Task: estimate the DFT (PBEsol) result for ordered HgS$_{0.5}$Te$_{0.5}$ (space group R3m).
Answer: density of states N(E) averaged over approximately E$_{F}$ ± 0.2 eV 0.092 states/eV per atom

Task: estimate the DFT (LDA) result for aluminum at the tin position (Al$_{Sn}$) in ordered Sn$_{0.25}$Si$_{0.75}$ (space group R3m) (1 in every 7 substituted).
Answer: theoretical occupied-unoccupied gap 0.000 eV

Q: What does DFT (PBE) give for a fcc iridium(110) slab (space group Fm$\bar{3}$m) (8.2 Å thick layer)?
A: The average nearest-neighbour interatomic distance is 2.626 Å, the film thickness measured between the outermost atomic centers is 6.559 Å and the minimum atomic pair distance r$_{min}$ is 2.610 Å.

Task: estimate the PBE+D3(BJ) result for an ordered InP$_{0.5}$As$_{0.5}$(11$\bar{2}$0) slab (space group R3m) (4.3 Å thick layer).
Answer: electron affinity 3.4 eV

Task: estimate the DFT (r2SCAN) result for niobium at the tantalum position (Nb$_{Ta}$) (next to 2 Ta and 6 W) in TaW (space group P2/m) (1 in every 16 substituted).
Answer: density of states N(E) averaged over approximately E$_{F}$ ± 0.4 eV 0.727 states/eV per atom

Task: estimate the r²SCAN+rVV10 result for a nanosheet of MoSSe (space group Cm) (3-layer) (remark: doubtful).
Answer: electron affinity 4.3 eV

Measurements on bulk HfO2 (monoclinic, P21/c) find a smallest direct gap of 5.61 eV (powder, 300 K, diffuse reflectance).
Task: estimate the PW91 result for a hafnium(IV) oxide(100) slab (space group Pca2$_{1}$) (5.3 Å thick layer).
Answer: theoretical min. direct gap 4.040 eV

Q: What does vdW-DF-C09 give for an ordered In$_{0.8}$Al$_{0.2}$Sb(010) slab (space group Cm) (9.1 Å thick layer)?
A: The ionization potential (IP) is 4.6 eV.

Task: estimate the DFT (PBE) result for HfTiGeSi$_{3}$ (space group C2).
Answer: average volume per atom 16 A^3/atom

In experiments on GeBi4Te7 (P-3m1), the band gap is 0.21 eV (electrical resistivity).
Task: estimate the HSE06@PBE result for GeBi$_{4}$Te$_{7}$ (space group P$\bar{3}$m1).
Answer: theoretical largest energy gap near the Fermi level 0.679 eV and theoretical occupied-unoccupied gap 0.679 eV

Task: estimate the r²SCAN+D3(BJ) result for a nanosheet of ordered WSe$_{1.5}$S$_{0.5}$ (space group Cm) (2-layer).
Answer: cleaving energy 0.5 J/m^2

In the lab, undoped ZnO (phase not stated) shows a band gap of 3.37 eV (intrinsic ZnO).
Task: estimate the LAK result for lithium at the zinc position (Li$_{Zn}$) in rock-salt zinc monoxide (space group Fm$\bar{3}$m) (1 in every 16 substituted).
Answer: theoretical largest energy gap near the Fermi level 2.089 eV and theoretical occupied-unoccupied gap 0.000 eV

Q: What does MACE-MPA-0 (machine-learned potential) give for sodium at the barium position (Na$_{Ba}$) in ordered Ba$_{0.5}$Sr$_{0.5}$ (space group Pm$\bar{3}$m) (1 in every 16 substituted)?
A: The substitutional energy is 0.2 eV.

Q: What does DFT (PBE) give for a (0001) slab of elemental iron (approximately 10 Å thick, with Cu on the outermost Fe sites) (remark: doubtful)?
A: The density of states N(E) averaged over approximately E$_{F}$ ± 0.2 eV is 0.910 states/eV per atom.

Q: What does DFT (PBEsol) give for a ScInGa$_{2}$O$_{6}$(10$\bar{1}$0) slab (space group P$\bar{3}$m1) (8.6 Å thick layer)?
A: The electron affinity is 4.5 eV.

Q: What does DFT (PBEsol) give for In2CS (space group P3m1) (remark: without LO-TO splitting)?
A: The top zone-centre optical mode is 535 1/cm.

Q: What does GLLB-SC give for a sheet of Ga2SeS (space group P63mc) (2 layers)?
A: The theoretical min. direct gap is 3.091 eV.

Task: estimate the DFT (PBEsol) result for a Mg$_{2}$CdZnO$_{4}$(110) slab (space group P4mm) (11.0 Å thick layer).
Answer: ionization potential (IP) 4.7 eV

Task: estimate the DFT (PBE) result for a neutral Cu-on-Al antisite (next to 12 Al) in CuAl7 (space group Cmmm) (32-atom cell).
Answer: density of states N(E) averaged over approximately E$_{F}$ ± 0.4 eV 0.385 states/eV per atom

Q: What does DFT (PBE) give for Sr$_{3}$SnHf$_{2}$O$_{9}$ (space group Cmmm)?
A: The conduction-band effective mass is 0.46 m_e.

Q: What does DFT (r2SCAN) give for hafnium at the sodium position (Hf$_{Na}$) in NaAu$_{2}$ (space group Fd$\bar{3}$m) (1 in every 8 substituted)?
A: The density of states N(E) averaged over approximately E$_{F}$ ± 0.4 eV is 0.349 states/eV per atom.

Q: What does PW91 give for WC-type tantalum monoarsenide (biaxially strained by +1.5% in the (0001) plane)?
A: The density of states N(E) averaged over approximately E$_{F}$ ± 0.4 eV is 0.207 states/eV per atom.

Q: What does DFT (PBE) give for an ordered Ge$_{0.25}$Si$_{0.75}$(001) slab (space group P2/m) (6.7 Å thick hydrogen-passivated film)?
A: The ionization potential (IP) is 4.5 eV.

Task: estimate the rev-vdW-DF2 result for a nanosheet of WReS$_{4}$ (space group C2/m) (thickness 1 layer).
Answer: heat of formation -0.6 eV per atom

Q: What does revPBE+D3(BJ) give for Al$_{2}$InGa$_{3}$P$_{6}$ (space group Cm) (remark: doubtful: the cell isn't fully relaxed)?
A: The conduction-band effective mass is 0.38 m_e.

Task: estimate the DFT (PBE) result for titanium monosulphide (space group P$\bar{6}$m2) (remark: doubtful).
Answer: density of states N(E) averaged over approximately E$_{F}$ ± 0.2 eV 0.201 states/eV per atom

Task: estimate the MACE-MPA-0 (machine-learned potential) result for VMn$_{7}$C$_{2}$ (space group P4/mmm).
Answer: elastic tensor component C$_{44}$ 66.30 GPa and highest Γ-point phonon frequency of the simulation cell 654.3 1/cm

Task: estimate the PBEsol+D3(BJ) result for the (11-20) surface of Zn3GeO4 (space group R3m) (8.5 Å film).
Answer: ionization potential (IP) 5.5 eV

Task: estimate the DFT (PBEsol) result for manganese at the chromium position (Mn$_{Cr}$) in BaCr$_{2}$As$_{2}$ (space group I4/mmm) (1 in every 10 substituted) (remark: not the ground state).
Answer: density of states N(E) averaged over approximately E$_{F}$ ± 0.4 eV 0.885 states/eV per atom, DOS spin polarization near E$_{F}$ 3.73 %, net spin magnetic moment per cell 18.15 Bohr magnetons and highest spin moment of any atom 2.269 Bohr magnetons

Q: What does DFT (LDA) give for the neutral S self-interstitial (S_i) in ReMo3S4Te4 (space group Pm) (24-atom supercell, referenced to the pure elements) (remark: doubtful: it includes the strain energy of another functional's geometry)?
A: The defect formation energy is 2.2 eV.

Q: What does vdW-DF give for a sheet of BiSbTe3 (space group R3m) (2 layers) (remark: doubtful)?
A: The ionization potential (IP) is 4.9 eV.

Q: What does BLYP give for a Fe$_{2}$CoNi(110) slab (space group P4/mmm) (8.1 Å thick layer) (remark: doubtful: the cells may differ in a second way, such as a distortion that only some of them made, so their differences needn't come from the stated change)?
A: The net magnetization is 2.0 μB per atom.